Simulation summary

Crystal  Space group  Case  Functional  Remark  Result  experiment
ClLi₄N  R-3m, No. 166  -  GGA-PBEsol  -  C33 76.03 GPa; C44 27.76 GPa  -
AsGa₃P₂  I-4m2, No. 119  constrained to the In₃P₂As lattice  GFN1-xTB (tight binding)  -  G_Hill 25.76 GPa; Young's modulus E in the Hill approximation 59.16 GPa; C11 64.55 GPa; C12 6.99 GPa; C13 12.71 GPa; C33 58.31 GPa  -
ordered Mg₀.₅Zn₀.₅O  R3m, No. 160  pressurized to 6 GPa  GGA-PBEsol  -  relative volume change -4.048 %  -
δ′-NbN  P63/mmc  +2% uniaxial strain along [0001]  r²SCAN  -  electronic DOS in a window of about ±0.2 eV centered on the Fermi energy 0.181 states/eV per atom; Fermi velocity averaged over the Fermi surface 3.894 10⁵ m/s; E(ε) − E(0) 7.819 meV atom⁻¹; uniaxial stress (+ tensile, − compressive) 11.67 GPa  -
AgAsClNi  R3m, No. 160  -  GGA-PBEsol  -  mean atomic volume 17 Å³/atom  -
rock-salt ScN  Fm-3m  -  GGA-PBEsol  -  bulk modulus 214 GPa  bulk modulus = 221 GPa (powder, synchrotron XRD in a diamond anvil cell to 53.9 GPa)
HfZrO4  P-4m2  -1.6% uniaxial strain along [110]  GGA-PBE  -  lowest zone-centre optic mode frequency (negative when imaginary) 65.64 1/cm; direction-averaged optical dielectric constant 5.250; orientationally averaged refractive index in the long-wavelength limit 2.291  -
O₄SiTi  Cmmm, No. 65  constrained to the SiGeO₄ lattice  GGA-PBE  -  mean nearest-neighbor separation 1.804 angstrom; avg. NN distance at the Ti site (6 neighbors) 1.925 angstrom  -
Si₄Ti₃V  Pm, No. 6  pressurized to 15 GPa  GGA-PBEsol  -  a-axis length 4.804 angstrom; lattice parameter b 3.534 angstrom; cell length c 6.131 angstrom; calculated density 4.896 g/cc; mean nearest-neighbor separation 2.390 angstrom; distance from titanium to the closest atom in its first coordination shell 2.440 angstrom  -
GeIn₂O₇Si  Cm, No. 8  -  PBE+D3(BJ)  -  electron band mass 0.30 mₑ  -
W6ZnSiSe6  P-6  +0.75% uniaxial strain along [0001]  PET-MAD-S 1.6 (machine-learned potential)  -  mean atomic volume 19 Å³/atom  -
ordered AlP₀.₇₅As₀.₂₅  Pm, No. 6  +1.5% (100) biaxial strain  LDA  -  calculated band gap Eg 1.3 eV  -
6H-SiC  P63mc  started as P63mc  r²SCAN  doubtful: it includes the strain energy of another functional's geometry  relative energy E_rel (reference: P3m1 structure) -0.26 meV atom⁻¹  -
AuBr  P4₂/ncm, No. 138  under uniaxial strain of +2% in the [100] direction  LDA  -  mean atomic volume 25 Å³/atom  unstrained AuBr (P42/ncm): volume = 28.02 Å³/atom (diffraction)
Co₂NiPd  P4/mmm, No. 123  -  PET-OMat-S (machine-learned potential)  -  mean atomic volume 12 Å³/atom  -
Ge₃Hf₃N₈  R-3m, No. 166  -  HSE06+D3(BJ)  -  calculated band gap Eg 0.6 eV  -